First-principles data

Mn3Sn [Fm-3m], -4.5% uniaxial strain along [001] by PBEsol+SOC (remark: not the ground state; doubtful) => magnetization M 0.25 Bohr magnetons per atom
rosiaite-type PbSb2O6, ε_biax = -1.5% in the (0001) plane by r2SCAN => volume per atom 14.5 Å³/atom; vs expt.: unstrained PbSb2O6 (P-31m): volume = 14.49 Å³/atom (diffraction)
cubic HfMnCoRh [F-43m, #216], under uniaxial strain of +1% in the [001] direction, other dimensions fixed by r2SCAN => DOS within ~0.2 eV of EF 0.315 states/eV per atom, avg. Fermi velocity vF 4.806 10⁵ m/s, spin polarization near the Fermi level 66.69 %, maximum local spin moment 3.859 μ_B, ΔE vs. the undeformed cell 0.950 meV per atom, tension-positive uniaxial stress 2.161 GPa
tetragonal Sr2CoPd3Ga4 [P-4m2, #115] by r2SCAN => magnetization M 0.15 Bohr magnetons per atom
orthorhombic Y3NbO7 [Pnma, #62], lattice parameters set to La3NbO7 values by PBEsol => lowest optical-branch frequency at the BZ center (negative for an imaginary mode) -70.66 1/cm, mean electronic dielectric constant ε∞ 4.685, long-wavelength refractive index n∞ averaged over polarisation directions 2.164
tetragonal NbSe [P4/nmm, #129] by LDA (remark: doubtful: it relaxed to a cell whose proportions differ from the given one's by over 8%) => volume per atom 17.1 Å³/atom
orthorhombic Rh5Al3 [Cmmm, #65] by HSE12s+SOC => calculated band gap 0.00 eV
zinc blende Si0.5Ge0.5 by GFN1-xTB (tight binding) => volume per atom 23.1 Å³/atom
tetragonal Nb3B2 [P4/mbm, #127], +2.4% (001) biaxial strain, out-of-plane dimension fixed by MACE-MPA-0 (machine-learned potential) => ΔE vs. the undeformed cell 28.17 meV per atom, mean biaxial stress (tension positive) 13.70 GPa
C2ClNO [P-1], at 0.5 GPa by HSE06+BSE => binding energy E_bind of the lowest momentum-direct exciton 3.882 eV, lowest bright exciton energy 3.521 eV
Cd4ZnSeTe4 [R3m] by SevenNet-l3i5 (machine-learned potential) => ΔEf -0.49 eV/atom
rhombohedral InAl3BP5 [R3m, #160] by PET-MAD-S 1.6 (machine-learned potential) => ΔEf -0.40 eV/atom
rhombohedral KBiHf2O6 [R3, #146] by HSE06 => onset of the high-absorption region (α ≥ 10/μm) 5.283 eV, reflectivity at 589 nm 11.89 %, index of refraction n for 589 nm light 2.052, absorption index k at 589 nm 0.000, index of refraction n for 193 nm light 2.725, absorption index k at 193 nm 0.785
Mg2Hg2SSe3 [R3m], +1.5% uniaxial strain along [1-100] by r2SCAN => calculated direct band gap 0.389 eV
tetragonal MnFePdNi5 [P4/mmm, #123] by PET-OMat-S (machine-learned potential) => lowest optical-branch frequency at the BZ center (negative for an imaginary mode) 135.6 1/cm
rhombohedral MgY2Ni9 [R3m, #160] by SevenNet-0 (machine-learned potential) => ΔEf -0.37 eV/atom
monoclinic Cu2CdSiS2Te2 [C2, #5] by LAK (remark: doubtful: it includes the strain energy of another functional's geometry) => ΔEf -0.44 eV/atom
trigonal Ni3CuAl2 [P3m1, #156], ε_biax = +2.4% in the (11-20) plane by MACE-MPA-0 (machine-learned potential) => ΔE vs. the undeformed cell 11.19 meV per atom, mean biaxial stress (tension positive) 5.978 GPa
Mg5Y [C2/m] by HSE06 => DOS within ~0.2 eV of EF 0.400 states/eV per atom
trigonal InTlF6 [P3, #143] by HSE06 => calculated band gap 4.36 eV
monoclinic C2H12Al2N2 [P21/c, #14] by r²SCAN+D4+SOC => ΔEf -0.17 eV/atom
MnAl2B2 [P4/mbm] by PBEsol (remark: without LO-TO splitting) => highest phonon wavenumber at q = 0 (without LO–TO splitting) 783 1/cm
triclinic C18H12N4 [P-1, #2], ε_biax = +3% in the (001) plane by rVV10 => ΔE vs. the undeformed cell 0.893 meV per atom, mean biaxial stress (tension positive) 0.417 GPa
monoclinic InScGe2O7 [C2/m, #12] by r2SCAN => onset of the high-absorption region (α ≥ 10/μm) 4.911 eV, reflectivity at 589 nm 9.843 %, index of refraction n for 589 nm light 1.914, absorption index k at 589 nm 0.000, index of refraction n for 193 nm light 2.294, absorption index k at 193 nm 0.687
tetragonal K3SiH7 [P4/mbm, #127] by PBEsol => reciprocal of the direction-averaged inverse hole effective mass 1.822 m_0
tetragonal MnNi3Pd [I4mm, #107] by MACE-MPA-0 (machine-learned potential) => lowest optical-branch frequency at the BZ center (negative for an imaginary mode) 135.9 1/cm
Sr2Ca2P2Se [I4/mmm], at 1 GPa by PBEsol0 => calculated direct band gap 1.795 eV
tetragonal ordered ZnS0.5Te0.5 [I-42d, #122] by HLE17 => electron effective mass 0.18 m_0
cubic Ag3TlTiS4 [P-43m, #215] by HSE06 => incompressibility 34 GPa
Ta4Mo [R-3m] by EAM (force field) => incompressibility 203 GPa
Co3PtAl2 [Cm] by EAM (force field) (remark: doubtful: it relaxed to a cell whose proportions differ from the given one's by over 8%; without LO-TO splitting) => highest phonon wavenumber at q = 0 (without LO–TO splitting) 318 1/cm
tetragonal Sr3ZnS4 [P4/mmm, #123] by PBEsol => C13 25.26 GPa, C33 124.8 GPa, C44 24.26 GPa, Hill-averaged Poisson ratio 0.254, polycrystalline P-wave velocity 5.047 km/s, transverse wave speed cT in a polycrystalline solid 2.899 km/s